DFT results

crystal & symmetry & system & method & remark & result & observed \\
\hline
(100) NbMoAs$_2$ surface & Imm2 & 6.7-Å-thick slab & LDA & - & surface energy 2.29 J/m² & - \\
Y3C2Br & P-3m1 & (11-20) surface, 3.6 Å film & PBE & - & ionization potential 1.21 eV & - \\
CuNi$_3$Sn$_2$ & - & thin (001)-oriented layer, film thickness ca. 13 Å, Miller indices {001} in the underlying tetragonal lattice, In substitution at the outermost Sn positions & PBE & - & work function 4.19 eV & - \\
SnPb$_3$Se$_4$ & Pm-3m & - & PET-OMAD-S (machine-learned potential) & - & volume 27.9 Å³ per atom & - \\
(11-20) VTiCN surface & R3m & 8.8-Å-thick slab & LDA & - & mean distance to the nearest neighbour 1.973 Å; distance between the film's outermost nuclei 7.403 Å; shortest distance between two atoms 1.886 Å & - \\
SnGe$_3$Si$_2$N$_8$ & Pm & - & HSE06@PBE & - & computed widest gap near the Fermi level 3.363 eV; computed gap between filled and empty levels 3.363 eV & - \\
InGa$_2$Al$_2$Sb$_2$As$_3$ & Cm & - & SevenNet-l3i5 (machine-learned potential) & - & formation energy -0.28 eV per atom & - \\
(001) cubic RbBH$_4$ surface & F-43m & 17.4-Å-thick slab & r2SCAN & doubtful: it includes the strain energy of another functional's geometry & surface energy 0.12 J/m² & - \\
(110) FeCoNi$_2$ surface & Pmm2 & 4.1-Å-thick slab & PBE & - & work function 4.91 eV & - \\
LaYAl$_2$O$_6$ & R32 & Si dopant on an Al site, on 1 of 8 sublattice sites & r2SCAN+rVV10 & doubtful & net spin moment of the cell 0.000 μB; largest spin moment on one atom 0.000 μB & - \\
cubic EuF$_2$ & - & - & SevenNet-0 (machine-learned potential) & - & volume 16.8 Å³ per atom & volume 16.23 Å³/atom (diffraction) \\
In3PAs2 & Imm2 & (100) surface, 6.4 Å film & HSE06 & - & ionization potential 5.37 eV & - \\
α-TiCl$_3$ & R-3 & - & r2SCAN+D3(BJ) & - & density of states within about 0.4 eV of the Fermi level 0.601 states/eV per atom; spin polarisation near the Fermi level 99.87 %; largest spin moment on one atom 0.866 μB & - \\
ordered In$_{0.75}$Ga$_{0.25}$Se & P3m1 & - & PBE+D3(BJ) & - & lattice constant a 3.956 Å; lattice constant c 16.54 Å & - \\
1T-HfS$_2$ & - & free-standing 2D crystal, 1-layer & LDA & - & cleavage energy 0.30 J/m² & - \\
Ta3VO10 & Pm & N substituting for O (site 10 of 10), 10% N & RPBE & - & net spin moment of the cell 1 μB; largest spin moment on one atom 0.322 μB & - \\
(110) FePt$_2$Ni surface & P4/mmm & 5.8-Å-thick slab & PBE & - & net magnetic moment 1.16 μB per atom & - \\
Ag$_3$As & P6$_3$/mmc & - & PBE & - & formation energy 0.08 eV per atom & - \\
Re2Al & I4/mmm & neutral Al vacancy, 27-atom cell & PBE & - & density of states within about 0.4 eV of the Fermi level 0.469 states/eV per atom & - \\
ordered Ga$_{0.5}$Al$_{0.5}$N & P3m1 & neutral vacancy on the N sublattice (next to 3 Al and 1 Ga), supercell size: 36 atoms & PBE & - & net spin moment of the cell 1 μB; largest spin moment on one atom 0.064 μB & - \\
(11-20) SnC surface & P3m1 & 7.1-Å-thick slab & LDA & doubtful: it includes the strain energy of another functional's geometry & surface energy 1.18 J/m² & - \\
(001) CuSe$_2$ surface & Pa-3 & 9.1-Å-thick slab & MACE-MPA-0 (machine-learned potential) & - & surface energy 0.15 J/m² & - \\
lonsdaleite Si & - & Bi on a lattice site, on 1 of 36 sublattice sites & PBE & - & lattice constant a 3.886 Å; lattice constant c 6.378 Å; mean distance from the doped site to its 4 nearest neighbours 2.657 Å; change in volume per atom 2.085 % & - \\
Mg3ZnCl8 & P1 & - & HSEsol & - & computed band gap 6.27 eV & - \\